First-principles data

DFT-PBEsol run on Ti3Te4, film, in (110) orientation,, roughly 7 Å in thickness, outermost Te sites occupied by S finished: mean nearest-neighbour distance = 2.495 Å, height difference Δz between the highest and lowest atoms = 5.780 Å, separation between a replacement atom and the closest atom in the rest of the thin film = 2.348 Å
DFT-PBEsol run on zinc-blende MgTe, Si_Te center, 1/16 substitution finished: computed largest eigenvalue gap in the neighborhood of the Fermi level = 1.509 eV, computed HOMO-LUMO energy gap ΔEHL = 0.000 eV; vs expt.: undoped MgTe (F-43m): band gap = 3.5 eV (quoted in the Experimental column of Table 1)
PBEsol+DMFT run on Ir4Co5, film, in (110) orientation,, roughly 11 Å in thickness, a {100} face of the cubic parent, outermost cobalt substituted with ruthenium finished: maximum long-time d-shell magnetic moment in the paramagnetic phase = 0.520 Bohr magnetons, largest instantaneous d-shell magnetic moment = 1.613 Bohr magnetons, mass enhancement m*/m = 1.423
DFT-r2SCAN run on LiSrZnF6 [P312, No. 149] finished: D(E) averaged from about 0.4 eV below to about 0.4 eV above EF = 0.614 states/eV per atom